Simulation summary

compound, space group, system, measured, functional, remark, result
manganese(II) sulfide (MnS), I-4m2, -, "MnS (α, Fm-3m): ordered moment = 5 μB (for Mn, low temperature, neutron diffraction)", B3LYP, -, maximum atom-resolved spin moment 4.399 Bohr magnetons
rhombohedral BiFeO3, R3c, -, "ordered moment = 3.75 μB (R3c, for Fe)", LDA, -, maximum atom-resolved spin moment 3.840 Bohr magnetons
VO2At, Cmcm, -, -, HISS, -, maximum atom-resolved spin moment 0.860 Bohr magnetons
Rb2MnI4, I4/mmm, -, -, optB86b-vdW+U, -, maximum atom-resolved spin moment 4.587 Bohr magnetons
Cd2MnS3, P63mc, +1% equibiaxial strain in (11-20), -, WC, not the ground state, maximum atom-resolved spin moment 4.546 Bohr magnetons
MnZn2CoSe4, P-42m, -, -, SCAN, -, maximum atom-resolved spin moment 4.269 Bohr magnetons
NaGdSe2, R-3m, -1.6% biaxial strain in the (0001) plane, -, HSE06, -, maximum atom-resolved spin moment 7.033 Bohr magnetons; elastic strain energy 4.218 meV per atom; half-trace of the in-plane stress tensor (compression negative) -1.643 GPa
CuNiO2, C2/m, -, -, r2SCAN+SOC, doubtful, maximum atom-resolved spin moment 1.528 Bohr magnetons; magnitude of the largest atomic orbital magnetic moment 0.075 Bohr magnetons
Gd3CsNa2S6, C2/m, -, -, AM05+U, -, maximum atom-resolved spin moment 6.880 Bohr magnetons
CrBr2Cl, P1, -, -, r2SCAN+rVV10, -, maximum atom-resolved spin moment 2.876 Bohr magnetons
Pb2CrSbO6, C2/m, -, -, PBEsol+SOC, -, maximum atom-resolved spin moment 2.711 Bohr magnetons; magnitude of the largest atomic orbital magnetic moment 0.054 Bohr magnetons
Sr4ZnCuO6, C2/m, -, -, TASK, -, maximum atom-resolved spin moment 0.555 Bohr magnetons
vanadium(III) oxybromide (VOBr), Pmmn, -, -, rVV10, doubtful: two programs disagree under rVV10, maximum atom-resolved spin moment 1.620 Bohr magnetons
BaMnSO, P21/m, +2% equibiaxial strain in (010), -, PBEsol+SOC, -, maximum atom-resolved spin moment 3.974 Bohr magnetons; magnitude of the largest atomic orbital magnetic moment 0.003 Bohr magnetons
PtNi3O6, R3, -, -, AM05, -, maximum atom-resolved spin moment 1.238 Bohr magnetons
PrSF, P4/nmm, -, -, r²SCAN, -, maximum atom-resolved spin moment 1.865 Bohr magnetons
Ba2Cu2CoO2S2, I4/mmm, at 12 GPa, "Ba2Cu2CoO2S2 (I4/mmm) at ambient pressure: ordered moment = 4.45 μB (for Co, powder neutron diffraction)", HSE06, -, maximum atom-resolved spin moment 2.399 Bohr magnetons
zircon-type gadolinium arsenate, -, applied [110]–[001] shear of +3.38%, -, r²SCAN, -, maximum atom-resolved spin moment 6.934 Bohr magnetons; elastic strain energy 2.824 meV per atom; tangential stress 1.974 GPa
delafossite cuprous ferrite, -, -, "ordered moment = 4.4 μB (delafosite, for Fe)", r2SCAN+rVV10, -, maximum atom-resolved spin moment 4.036 Bohr magnetons
BaCoSO, P21/m, -, "BaCoSO (orthorhombic, BaZnSO type, Cmcm): ordered moment = 2.75 μB (for Co, neutron powder diffraction)", r2SCAN+rVV10, -, maximum atom-resolved spin moment 2.302 Bohr magnetons
Rb2CuBr3Cl, Amm2, -, -, MS-B86bl, not the ground state, maximum atom-resolved spin moment 0.489 Bohr magnetons
SrMoF6, I4/m, -, -, HSE06, -, maximum atom-resolved spin moment 1.740 Bohr magnetons
manganese hexafluorotitanate (MnTiF6), P-1, -, -, HSE06, -, maximum atom-resolved spin moment 4.430 Bohr magnetons
Sc3VO4Cl4, Fmm2, -, -, r2SCAN+SOC, -, maximum atom-resolved spin moment 1.844 Bohr magnetons; magnitude of the largest atomic orbital magnetic moment 0.023 Bohr magnetons